{"compound": "primitive tetragonal HoRh4B4", "method": "r2SCAN", "Im ε_inter at ħω = 3 eV": 16, "Im ε_inter at ħω = 5 eV": 8.6}
{"compound": "Rb3NaCd2F9", "space_group": "P-3m1", "method": "r2SCAN", "4p orbital population per Rb atom (occupied states)": 6.0, "mean energy of the filled rubidium 4p states measured from the Fermi level [eV]": -7.64, "4d orbital population per Cd atom (occupied states)": 9.8, "mean energy of the filled cadmium 4d states measured from the Fermi level [eV]": -5.53, "2p orbital population per F atom (occupied states)": 5.7, "mean energy of the filled fluorine 2p states measured from the Fermi level [eV]": -1.68}
{"compound": "CeSn3", "space_group": "Pm-3m", "method": "r2SCAN", "mean Ce Bader volume [Å³]": 21.9, "mean Sn Bader volume [Å³]": 28.1}
{"compound": "YNiAl2", "space_group": "Cmcm", "method": "r2SCAN", "electric field gradient Vzz at Y [×10²¹ V/m²]": -7.95, "(Vxx − Vyy)/Vzz at the Y site": 0.75, "electric field gradient Vzz at Ni [×10²¹ V/m²]": 2.98, "(Vxx − Vyy)/Vzz at the Ni site": 0.20, "magnitude of the Ni quadrupole coupling constant [MHz]": 11.7, "highest ν_NQR(Ni) [MHz]": 5.88}
{"compound": "P2 S3 Sc6 Se1", "space_group": "C2/m", "method": "r2SCAN", "bulk modulus [GPa]": 98}
{"compound": "Bi4 Mn3 O12 Sc1", "space_group": "C2", "method": "r2SCAN+U", "band gap pressure coefficient [meV/GPa]": -40.7, "calculated band gap volume deformation potential [eV]": 3.88, "calculated direct band gap deformation potential ∂Eg,dir/∂ln V [eV]": 3.43, "slope of ln(magnetic moment) vs. ln(volume)": 0.16, "bulk modulus of elasticity [GPa]": 95.1}
{"compound": "Al1 Ba1 La1 Te4", "space_group": "P2_1/m", "method": "HSE06", "calculated minimum vertical gap between the valence and conduction bands [eV]": 1.63, "calculated fundamental gap including spin–orbit effects [eV]": 1.09, "calculated smallest direct gap including spin–orbit coupling (SOC) [eV]": 1.57}
{"compound": "FeF3", "space_group": "Pm-3m", "method": "r2SCAN+U", "slope of ln(magnetic moment) vs. ln(volume)": 0.07, "bulk modulus of elasticity [GPa]": 115, "observed": "FeF3 (R-3c): bulk modulus 14 GPa (time-of-flight neutron powder diffraction to 8.28 GPa)"}
{"compound": "Ag2 La1 Mg1", "space_group": "R-3m", "method": "r2SCAN", "bare intraband plasma frequency ħω_p [eV]": 4.87, "lowest bare plasma energy over all polarisations [eV]": 3.50, "lowest plasmon energy ħω_pl [eV]": 10.08, "localized surface plasmon resonance quality factor −ε1/ε2 at 633 nm": 0.51, "solar-weighted absorptance of an optically thick sample [%]": 39, "luminous transmittance T_lum for a 10 nm thin film [%]": 37}
{"compound": "Au1 Ga3 Ti2", "space_group": "Imm2", "method": "r2SCAN", "3d orbital population per Ti atom (occupied states)": 2.9, "mean energy of the filled titanium 3d states measured from the Fermi level [eV]": -1.76, "5d orbital population per Au atom (occupied states)": 9.5, "mean energy of the filled gold 5d states measured from the Fermi level [eV]": -5.93, "4s orbital population per Ga atom (occupied states)": 1.1, "mean energy of the filled gallium 4s states measured from the Fermi level [eV]": -7.65}
{"compound": "Cu1 Pt1 Ta2", "space_group": "Pmm2", "method": "r2SCAN", "wavelength of the reflectance dip [nm]": 500, "reflectance at the local minimum of the reflection spectrum [%]": 49}
{"compound": "Heusler Ni2ZnGe", "method": "r2SCAN", "G [GPa]": 42.3, "Young's modulus [GPa]": 117, "Poisson's ratio ν": 0.39, "mass density [g/cm³]": 8.99, "bulk modulus of elasticity [GPa]": 177, "A^U": 5.1}
{"compound": "Al2 Ba1 Pt1", "space_group": "R-3m", "method": "r2SCAN", "calculated fundamental gap including spin–orbit effects [eV]": 0.00}
{"compound": "Ba2 Ir1 Sr1", "space_group": "Immm", "method": "r2SCAN+rVV10", "5p orbital population per Ba atom (occupied states)": 6.0, "mean energy of the filled barium 5p states measured from the Fermi level [eV]": -13.86, "5d orbital population per Ir atom (occupied states)": 8.9, "mean energy of the filled iridium 5d states measured from the Fermi level [eV]": -1.70}
{"compound": "H7 Hf2 Yb1", "space_group": "I4mm", "method": "r2SCAN", "average interband ε₂ between 800 and 2500 nm": 28}
{"compound": "C10H9ClO3", "space_group": "P-1", "method": "r2SCAN+rVV10", "elastic stiffness C24 [GPa]": 2.1, "elastic stiffness C25 [GPa]": -1.5, "elastic stiffness C26 [GPa]": -8.4, "elastic stiffness C34 [GPa]": 2.0, "elastic stiffness C35 [GPa]": 4.5, "elastic stiffness C36 [GPa]": -0.6}